Computed values

1. TaTi3Si3Ge (Pm): PET-MAD-S 1.6 (machine-learned potential) cell volume per atom 15.4 A^3/atom
2. ZrHfO4 (Cmmm): GGA-PBE cell volume per atom 12.8 A^3/atom
3. MnCoPtNi5 (Pmmm, orthorhombic), -0.5% (001) biaxial strain: GGA-PBE cell volume per atom 11.8 A^3/atom
4. TiSe2 (P42/nmc), at 4 GPa: GGA-PBE cell volume per atom 20.7 A^3/atom [measured: TiSe2 (P-3m1) at ambient pressure: volume 21.80 Å³/atom (diffraction)]
5. Al6PN5 (P31m, trigonal): r²SCAN cell volume per atom 11.7 A^3/atom
6. GaAlO3 (R-3, rhombohedral), -1.2% (10-10) biaxial strain: GGA-PBE cell volume per atom 9.3 A^3/atom
7. Ag2CuSn (I-4m2): GGA-PBEsol cell volume per atom 16.8 A^3/atom
8. TaMn4Al8 (I4/mmm, tetragonal): MACE-MPA-0 (machine-learned potential) cell volume per atom 14.0 A^3/atom
9. Cu2TlSe2 (I4/mmm, tetragonal), uniaxial [100] strain of -1.5%: GGA-PBEsol cell volume per atom 20.1 A^3/atom
10. CrTiNbN3 (P3m1, trigonal): PET-OMat-S (machine-learned potential) cell volume per atom 9.8 A^3/atom
11. zinc-blende HgTe: BLYP cell volume per atom 39.2 A^3/atom [measured: volume 33.70 Å³/atom (diffraction)]
12. 2H-Si0.5Ge0.5, -2.4% (11-20) biaxial strain: LDA cell volume per atom 20.4 A^3/atom
13. BeBrCl (Pbam, orthorhombic), uniaxial [001] strain of -1%: MACE-MPA-0+D3(BJ) (machine-learned potential) cell volume per atom 25.1 A^3/atom
14. Ag3AsSe4 (I-42m, tetragonal): PET-OMat-S (machine-learned potential) cell volume per atom 26.9 A^3/atom
15. SrPbSn2O6 (Amm2): GGA-PBE cell volume per atom 14.0 A^3/atom
16. B2 RuGa (Pm-3m, cubic): GGA-PBEsol cell volume per atom 13.4 A^3/atom [measured: volume 13.64 Å³/atom (diffraction)]
17. TiMoN (I-4m2, tetragonal): GGA-PBE cell volume per atom 12.1 A^3/atom
18. TiW2Ta2 (Cm, monoclinic), uniaxial [001] strain of -2.4%: EAM (force field) cell volume per atom 16.8 A^3/atom
19. WP2 (C2/m, monoclinic): r²SCAN cell volume per atom 14.7 A^3/atom [measured: volume 14.60 Å³/atom (diffraction)]
20. Sc2GaAl3N6 (Cm), +2% biaxial strain in the (100) plane: PET-OMAD-S+D3(BJ) (machine-learned potential) cell volume per atom 9.6 A^3/atom
21. TaMo (Cmmm, orthorhombic), +0.75% (100) biaxial strain: GGA-PBE cell volume per atom 17.0 A^3/atom
22. Li2Pb2Mg2O5 (P-3m1, trigonal): GGA-PBE cell volume per atom 12.2 A^3/atom
23. hcp Os, at 2.5 gigapascals: GGA-PBE cell volume per atom 14.0 A^3/atom [measured: Os (P63/mmc) at ambient pressure: volume 13.98 Å³/atom (diffraction)]
24. Hf3Cu4Ge2 (P-62m): LDA cell volume per atom 14.7 A^3/atom